Calculated properties

crystal & space group & system & method & remark & result & experimental value \\
\hline
inverse perovskite lithium barium fluoride & - & - & DFT-LDA & - & volume 11.9 Å³/atom & - \\
TiRuAgCu intermetallic & #119 & - & RPBE & - & computed band gap 0.00 eV & - \\
TaSiC2 & #156 & - & PET-MAD-S 1.6 (machine-learned potential) & - & elastic constant C44 71.18 GPa; Poisson's ratio (Hill average) 0.304; longitudinal speed of sound in a polycrystal 6.551 km/s; transverse speed of sound in a polycrystal 3.478 km/s; elastic Debye temperature 501.2 K & - \\
Li3Au & Fm-3m & +3% uniaxial strain along [001], other dimensions held & SCAN & - & density of states within about 0.2 eV of the Fermi level 0.295 states/eV per atom; mean Fermi velocity 7.840 10⁵ m/s; energy relative to the unstrained cell 1.845 meV/atom; uniaxial stress, positive in tension 1.236 GPa & - \\
low-temperature Ir2LaSi2 & - & - & DFT (PBEsol) & - & volume 17.3 Å³/atom & volume = 17.18 Å³/atom (diffraction) \\
gamma-titanium aluminide & #123 & uniaxially strained by +1% along [110] & DFT (PBEsol) & - & phonon-limited resistivity at 300 K 19.9 μΩ cm & unstrained TiAl (phase not stated): resistivity = 48.5 μΩ cm (fused sample) \\
NbVCN & #156 & - & PET-MAD-S 1.6 (machine-learned potential) & - & elastic constant C44 139.7 GPa; Poisson's ratio (Hill average) 0.235; longitudinal speed of sound in a polycrystal 8.329 km/s; transverse speed of sound in a polycrystal 4.903 km/s; elastic Debye temperature 754.5 K & - \\
zirconium tantalum silicide (ZrTaSi2) & #166 & - & DFT (PBEsol) & - & elastic constant C13 125.8 GPa; elastic constant C33 177.0 GPa; elastic constant C44 111.8 GPa; Drude plasma energy (mean over directions) 4.395 eV; Drude plasma energy (in the basal plane) 4.435 eV; Drude plasma energy (along c) 4.312 eV & - \\
rocksalt cesium hydride & #225 & - & r2SCAN+D3(BJ) & - & volume 31.6 Å³/atom & volume = 32.40 Å³/atom (diffraction) \\
wurtzite beryllium oxide & #186 & pressure: 6 GPa & PET-OMAD-S (machine-learned potential) & - & bulk modulus 236 GPa & BeO (P63mc) at ambient pressure: bulk modulus = 224.4 GPa (ground-state structure, not zinc-blende) \\
fcc gold & - & - & PBE+D3 & - & density of states within about 0.2 eV of the Fermi level 0.284 states/eV per atom; mean Fermi velocity 13.42 10⁵ m/s; Drude plasma energy (mean over directions) 8.935 eV; resistivity times mean free path, ρλ (mean over directions) 8.408 10⁻¹⁶ Ω m² & plasma energy = 9.02 eV (Drude fit to measurements, epsilon infinity taken as 1) \\
magnesium nickel silver antimonide (Mg2NiAgSb2) & #115 & - & DFT (PBEsol) & - & bulk modulus 78 GPa & - \\
rocksalt lanthanum antimonide & - & under biaxial strain of -1% in the (001) plane & PET-OMat-S (machine-learned potential) & - & energy relative to the unstrained cell 2.945 meV/atom; mean in-plane stress, positive in tension -1.392 GPa & - \\
NiCu2Al3 intermetallic & #123 & - & DFT (PBEsol) & - & density of states within about 0.2 eV of the Fermi level 0.211 states/eV per atom & - \\
AlBP2 & R3m & - & optB88-vdW & - & computed smallest direct gap 1.489 eV & - \\
cesium potassium lanthanum sulfide (Cs2KLa3S6) & #12 & - & DFT (PBEsol) & - & density 4.125 g/cm³; mean distance to the nearest neighbour 3.011 Å; lattice constant a 7.408 Å; lattice constant b 12.83 Å; lattice constant c 8.125 Å; β of the conventional cell 107.7 ° & - \\
A15 V3Sb & Pm-3n & - & DFT (PBEsol) & - & density 7.892 g/cm³; mean distance to the nearest neighbour 2.507 Å; lattice constant a 4.871 Å; mean distance from the Sb site to its 12 nearest neighbours 2.723 Å & a = 4.94 Å (A15) \\
alpha-Zr & P63/mmc & - & EAM (force field) & - & volume 23.2 Å³/atom & volume = 23.28 Å³/atom (diffraction) \\
cesium silver bismuth chloride double perovskite & - & - & DFT-LDA & - & mean electron effective mass 0.36 m_e & - \\
rock-salt YAs & Fm-3m & - & r2SCAN meta-GGA & doubtful & phonon-limited resistivity at 300 K 34.6 μΩ cm & - \\
zincblende beryllium telluride & - & - & PET-MAD-S 1.6 (machine-learned potential) & - & volume 22.7 Å³/atom & - \\
cubic barium stannate & - & pressure: 5 GPa & DFT (PBE) & - & bulk modulus 162 GPa & BaSnO3 (Pm-3m) at ambient pressure: bulk modulus = 145.87 GPa (ceramic, 298 K, 95% dense, derived from measured E and G) \\
antifluorite lithium telluride & #225 & pressure: 4.5 GPa & HSE06 hybrid DFT & - & computed band gap 3.19 eV & - \\
nickel hydride & #225 & - & DFT (PBEsol) & - & electron-phonon coupling constant λ 0.196; electrons' mean free path at 300 K 17.79 nm & - \\